First-principles data

[mBEEF] tetragonal lithium perrhenate [I-4, no. 82] (remark: doubtful): average volume per atom = 24 Å3/atom; vs experiment: LiReO4 (P-1): volume = 14.47 Å³/atom (diffraction)
[PBEsol+SOC] BaFeO3 [Pm-3m], -2.25% biaxial strain in the (001) plane, other dimensions held: N(E) within ~0.2 eV of E_F = 0.230 states/eV per atom, largest on-site spin moment = 2.732 μB, highest atom-resolved orbital moment m_L in absolute value = 0.024 μB
[PET-OMAD-S (machine-learned potential)] rhombohedral Cd4Zn4S5Se3 [R3m, no. 160]: average volume per atom = 23 Å3/atom
[HSE] orthorhombic Cu5Al3 [Cmmm, no. 65], in the Ag5Al3 lattice: N(E) within ~0.2 eV of E_F = 0.235 states/eV per atom
[r²SCAN] tetragonal W3Ge [P4/mmm, no. 123]: average volume per atom = 15 Å3/atom
[HSE] rhombohedral CoMoF6 [R-3, no. 148] (remark: not the ground state; doubtful): computed band-gap energy = 2.3 eV
[MACE-MPA-0 (machine-learned potential)] tetragonal BaCo2B2 [I4/mmm, no. 139]: formation enthalpy = -0.2 eV atom⁻¹
[HSE] tetragonal Sr2Sc [I4/mmm, no. 139]: mean carrier speed at the Fermi energy = 2.142 10⁵ m/s
[HLE17] rhombohedral Mg2Zn3Se4Te [R3m, no. 160]: average electron effective mass = 0.19 m0
[r²SCAN] triclinic Cs3RbPd2Te2Se2 [P1, no. 1] (remark: doubtful): average electron effective mass = 0.72 m0
[LDA] rhombohedral ordered MgS0.25Te0.75 [R3m, no. 160] (remark: doubtful: it includes the strain energy of another functional's geometry): formation enthalpy = -1.0 eV atom⁻¹
[GGA-PBEsol] KGeO2H [Cmcm] (remark: without LO-TO splitting): top zone-centre optical mode = 1987 cm-1
[GGA-PBEsol] trigonal PbGe8Si3 [P3m1, no. 156]: min. optical phonon freq. at Γ (imag. as negative) = 30.66 cm-1
[r²SCAN] tetragonal PdCuBiO [P4/nmm, no. 129]: ρ = 8.770 g cm⁻³, mean nearest-neighbour distance = 2.356 Å, lattice parameter along the a axis = 3.937 Å, cell length c = 9.648 Å, average distance from the Bi site to its 5 nearest neighbors = 2.773 Å
[r²SCAN] monoclinic ZrTiSb2O [C2/m, no. 12]: computed band-gap energy = 0.0 eV
[SevenNet-0 (machine-learned potential)] Sc5SbAs4 [Immm] (remark: without LO-TO splitting): top zone-centre optical mode = 205 cm-1